According to MACE-MPA-0 (machine-learned potential), ScCo₂ (Fd3̄m) has a frequency of the lowest Γ-point optical mode (negative values denote imaginary frequencies) of 130.8 1/cm.
According to PBEsol, Na₆CdSn₂ (C2/m) (-2% biaxial strain in the (100) plane) has a calculated E_gap of 0.0 eV.
At the PBEsol+SOC level, YRu₂Cd₃ (P6/mmm) shows a DOS within ~0.2 eV of EF of 1.067 states/eV per atom.
According to LAK, Ti2Ta5 (R-3m) has a DOS within ~0.2 eV of EF of 1.529 states/eV per atom.
According to AM05, MnFe₂Ni (P4/mmm) (remark: doubtful) has a DOS within ~0.2 eV of EF of 1.093 states/eV per atom, a ⟨vF⟩ of 3.049 10⁵ m/s, an electron spin polarization in an energy window around EF of 7.27 % and a largest atomic spin magnetic moment of 1.778 μB.
At the PET-OMat-S (machine-learned potential) level, Ti₂WAl₂ (C2/m) shows a bulk modulus B0 of 133 GPa.
According to PET-MAD-S 1.6 (machine-learned potential), BaGaCuS3 (Cmcm) has a bulk modulus B0 of 62 GPa.
At the MACE-MPA-0 (machine-learned potential) level, Sc₄RhPd₂Ga (R3̄m) (remark: without LO-TO splitting) shows a highest-frequency Γ mode without LO–TO splitting of 214 1/cm.
According to HSE06, Sr₂CuWO₆ (C2/m) has a largest atomic spin magnetic moment of 0.773 μB. When Sr2CuWO6 (I4/m) is measured, the ordered moment is 0.57 μB (for Cu, 3 K, high-flux neutron powder diffraction).
At the mBEEF level, SnPtO₄ (Cmmm) (-0.75% biaxial strain in the (100) plane) shows a ΔE vs. the undeformed cell of 3.218 meV per atom and a mean in-plane stress (negative in compression) of -4.799 GPa.
At the rev-vdW-DF2 level, Sn4S5Se2Te (P3m1) (-2.25% uniaxial strain along [11-20], other dimensions held) shows a calculated E_gap of 0.0 eV.
According to LDA, Ta₂IrO₆ (P3̄m1) has a calculated E_gap of 0.0 eV.
According to r²SCAN, Ba₄Au₂BiP (Pmmm) has a calculated E_gap of 0.4 eV.
At the PBEsol0 level, Al₄TeSeS₂ (P1) shows a calculated minimum direct band gap of 2.682 eV.
According to PET-MAD-S 1.6 (machine-learned potential), Sr₄N₂FI (R3̄m) has a frequency of the lowest Γ-point optical mode (negative values denote imaginary frequencies) of 37.47 1/cm.
At the PET-OMAD-S (machine-learned potential) level, Ga₂Al₂N₃Sb (Cm) shows a bulk modulus B0 of 85 GPa.
According to LDA, LaTaSbO₆ (P312) has a DOS within ~0.2 eV of EF of 0.469 states/eV per atom.
At the r²SCAN level, Ir3RuTe8 (R-3) shows a ΔHf of -0.3 eV atom⁻¹.
At the rev-vdW-DF2 level, SnMo₃S₂Se₆ (P3m1) shows a V/N of 21 Å³ per atom.
At the HSE06 level, Na₂SrSe₂ (P3̄m1) (+2% biaxial strain in the (11-20) plane, other dimensions held) shows a calculated E_gap of 3.2 eV.
At the MACE-MPA-0 (machine-learned potential) level, Ti₂Cu₃Ag₃ (Pmm2) (+2.4% biaxial strain in the (001) plane, other dimensions held) shows a ΔE vs. the undeformed cell of 13.12 meV per atom and a mean in-plane stress (negative in compression) of 5.304 GPa.
At the HSE06 level, WRu₃CoSi₅ (P4mm) (+2.4% biaxial strain in the (001) plane, other dimensions held) shows a calculated E_gap of 0.0 eV.
According to r²SCAN, Cu₂AlBSe₄ (I4̄) (remark: without LO-TO splitting) has a highest-frequency Γ mode without LO–TO splitting of 541 1/cm.
According to PBEsol+DMFT, L10 FeNi2Ga (I4/mmm) has a long-time d-shell moment in the paramagnet (maximum over sites) of 2.268 μB and a largest instantaneous d-shell moment m_inst of 2.554 μB.